Computed values

[PBEsol] Pd3NiGe4 (space group Pm), at 5 GPa: density of states within about 0.2 eV of the Fermi level = 0.268 states/eV per atom
[MACE-MPA-0 (machine-learned potential)] Ga1 In2 N5 Sc2 (space group R3m, No. 160), +0.5% isotropic strain within the (0001) plane: volume = 11.8 Å³/atom
[PBE] rock-salt titanium(III) nitride, -1.5% isotropic strain within the (110) plane: volume = 9.4 Å³/atom [experiment: unstrained TiN (Fm-3m): volume 9.49 Å³/atom (diffraction)]
[PBEsol] Hf1 Mn2 O6 Ti1 (space group R3, No. 146), -1% isotropic strain within the (0001) plane: calculated band gap = 0.71 eV
[PBEsol] B2 H8 Mg1 (space group P-3m1, No. 164): calculated smallest direct gap = 4.447 eV
[PBE+D3(BJ)] Mo2 S8 V1 W1 (space group Pmm2, No. 25), +3% isotropic strain within the (001) plane: longest distance from V to its first shell of neighbours = 2.360 Å, strain normal to the (001) plane = -0.833 %
[PBEsol] ordered MoSe0.5S1.5, sheet: calculated band gap = 1.71 eV
[PBEsol] Al2 Au1 Bi2 (space group C2/c, No. 15): volume = 23.4 Å³/atom